{"compound": "Re6PbGeC2", "space_group": "P4/mmm", "method": "DFT-PBE", "electronic DOS in a window of about ±0.2 eV centered on the Fermi energy [states/eV per atom]": 0.979}
{"compound": "tungsten mononitride", "space_group": "C2/m", "method": "revPBE", "electronic DOS in a window of about ±0.2 eV centered on the Fermi energy [states/eV per atom]": 0.203, "Fermi-surface average of v_F [10⁵ m/s]": 5.848}
{"compound": "Al2AsSb", "space_group": "P-4m2", "method": "PBE+D3(BJ)", "ΔH_f [eV per atom]": -0.21}
{"compound": "intermetallic Mn3NiZn4", "space_group": "Cmmm", "method": "SevenNet-l3i5 (machine-learned potential)", "lowest ω_opt(Γ) (< 0 if imaginary) [cm^-1]": 77.86}
{"compound": "tungsten platinum germanide WPtGe", "space_group": "P-62m", "method": "BLYP", "electronic DOS in a window of about ±0.2 eV centered on the Fermi energy [states/eV per atom]": 0.685}
{"compound": "W2SSe3", "space_group": "P3m1", "method": "rev-vdW-DF2", "configurational energy relative to the ordered P-3m1 structure containing 20% unlike pairs [meV per atom]": -0.898}
{"compound": "BiTaN2Cl2", "space_group": "Cmmm", "method": "SevenNet-l3i5 (machine-learned potential)", "volume [Å³ per atom]": 18.8}
{"compound": "intermetallic TiVFe2", "space_group": "P4/mmm", "system": "+3.6% uniaxial strain along [001]", "method": "DFT-PBEsol", "volume [Å³ per atom]": 12.0}
{"compound": "In2PSb", "space_group": "P-4m2", "system": "on the lattice of In2AsSb", "method": "DFT-HSE06", "computed VBM–CBM gap [eV]": 0.26}
{"compound": "metallic silver", "lab value": "shear modulus = 29 GPa (fcc), Young's modulus = 75.8 GPa (fcc), C11 = 120 GPa (fcc, single crystal, 298 K), C12 = 93.4 GPa (A1, single crystal, 298 K, adiabatic)", "method": "DFT-PBE", "electronic DOS in a window of about ±0.2 eV centered on the Fermi energy [states/eV per atom]": 0.274, "Fermi-surface average of v_F [10⁵ m/s]": 13.95, "Hill shear modulus [GPa]": 27.54, "E_VRH [GPa]": 75.04, "elastic stiffness c11 [GPa]": 110.7, "elastic stiffness c12 [GPa]": 80.99}
{"compound": "GaAl5N3P3", "space_group": "P3m1", "method": "DFT-PBEsol", "ΔH_f [eV per atom]": -0.68}
{"compound": "ScSbGa4Al2N8", "space_group": "I-4m2", "method": "DFT-PBE", "electronic DOS in a window of about ±0.4 eV centered on the Fermi energy [states/eV per atom]": 0.148}
{"compound": "zirconium tin sulfide ZrSn3S8", "space_group": "R-3m", "system": "+1.2% uniaxial strain along [0001]", "method": "DFT-PBEsol", "volume [Å³ per atom]": 23.3}
{"compound": "zinc gallium aluminum oxide Zn2GaAl3O8", "space_group": "Cm", "system": "-4.5% biaxial strain in the (010) plane", "method": "PBE+D4", "remark": "doubtful", "hole conductivity effective mass (directional harmonic mean) [mₑ]": 1.640}
{"compound": "MnFe2Ni9", "space_group": "P4/mmm", "system": "+1% biaxial strain in the (001) plane", "method": "DFT-PBEsol", "magnetization M [μB/atom]": 1.19}
{"compound": "In4Se3S", "space_group": "R3m", "system": "-0.8% biaxial strain in the (0001) plane", "method": "PBE+D3(BJ)", "out-of-plane strain normal to (0001) [%]": 0.700}
{"compound": "Fe3GaO6", "space_group": "R3", "method": "DFT-PBE", "volume [Å³ per atom]": 10.2}
{"compound": "spinel MgRh2O4", "space_group": "Fd-3m", "lab value": "volume = 11.08 Å³/atom (diffraction)", "method": "DFT-PBE", "volume [Å³ per atom]": 11.6}
{"compound": "indium monoantimonide", "system": "+1% uniaxial strain along [110]", "lab value": "unstrained InSb (F-43m): volume = 33.98 Å³/atom (diffraction)", "method": "MACE-MPA-0 (machine-learned potential)", "volume [Å³ per atom]": 36.3}
{"compound": "boron nitride", "space_group": "P-6m2", "method": "DFT-r2SCAN", "remark": "doubtful", "hole conductivity effective mass (directional harmonic mean) [mₑ]": 0.955}
{"compound": "Cr2CN", "space_group": "P-6m2", "system": "-4.5% uniaxial strain along [0001]", "method": "DFT-PBE", "average transverse strain [%]": 1.267}
{"compound": "WMoSe4", "space_group": "P-6m2", "system": "-1% biaxial strain in the (0001) plane", "method": "r²SCAN+D3(BJ)", "out-of-plane strain normal to (0001) [%]": 0.405}
{"compound": "magnesium zinc selenide MgZn5Se6", "space_group": "P3m1", "system": "+1.6% biaxial strain in the (10-10) plane", "method": "HSE06@PBE", "computed minimum direct band gap [eV]": 2.433}
{"compound": "cesium niobium aluminum boride Cs3NbAl2B3", "space_group": "P-62m", "method": "PET-OMat-S (machine-learned potential)", "remark": "without LO-TO splitting", "highest phonon wavenumber at q = 0 (without LO–TO splitting) [cm^-1]": 565}